Calculated properties

GGA-PBEsol run on L12 VPd3, +4.5% uniaxial strain along [001] finished: electronic density of states near the Fermi level (within about 0.2 eV) = 1.162 states/eV per atom, average electron speed at the Fermi level = 2.131 10⁵ m/s, spin polarization ratio near the Fermi energy = 86.89 %, largest local spin magnetic moment μ_spin = 1.321 μB, ΔE vs. the undeformed cell = 15.43 meV atom⁻¹, tension-positive uniaxial stress = 7.923 GPa
PET-MAD-S 1.6+D3(BJ) (machine-learned potential) run on Ag2SnCl6 [R-3] finished: bulk modulus = 20 GPa
GGA-PBEsol run on Ca2ZnS3 [P-3m1] finished: θ_D from the mean sound velocity = 340.2 K
PET-OMAD-S (machine-learned potential) run on K2Ga2As3 [P21/c], +0.75% uniaxial strain along [100] finished: ΔE vs. the undeformed cell = 0.264 meV atom⁻¹, tension-positive uniaxial stress = 0.435 GPa
r²SCAN run on MnCoZn2 [I4/mmm], at 6 GPa finished: calculated band gap E_g = 0.0 eV
rev-vdW-DF2 run on titanium(IV) telluride [P63mc] finished: formation energy = -0.7 eV per atom; vs experiment: TiTe2 (P-3m1): formation enthalpy = -50.9 kcal/mol
r2SCAN+D3(BJ) run on C10H22Cl4Se2Sn [C2/c], at 1 GPa finished: cell volume per atom = 10 A^3/atom; vs experiment: C10H22Cl4Se2Sn (C2/c) at ambient pressure: volume = 11.67 Å³/atom (120 K, diffraction)
HSE06 run on FePd2Cu [I4/mmm], spins up-down-up-down finished: net magnetic moment μ = 0.0 μ_B/atom
r2SCAN+rVV10 run on BiSbOS2 [P4/nmm] finished: calculated band gap E_g = 0.3 eV
WC run on LiZnInSe3 [Cm] finished: calculated band gap E_g = 1.2 eV
r2SCAN+rVV10 run on Mn3Cr5Fe3Si5 [R3m], -3% biaxial strain in the (0001) plane finished: calculated band gap E_g = 0.0 eV
LDA run on germanium disulphide [P42/nmc], at 4 GPa finished: calculated E_g^dir = 1.246 eV
HSE06 run on ScGe2 [Cmcm], -2.4% biaxial strain in the (001) plane, other dimensions held finished: calculated band gap E_g = 0.0 eV; vs experiment: unstrained ScGe2 (Cmcm): band gap = 0 eV (a metal, no gap)
GGA-PBEsol run on BaLuCuNiO5 [P4mm] finished: formation energy = -2.0 eV per atom
MGGAC run on TaMnIr2 [Pmmm], at 6 GPa (remark: not the ground state) finished: net magnetic moment μ = 0.0 μ_B/atom
LAK run on SrLu2HfO6 [R-3] finished: cell volume per atom = 15 A^3/atom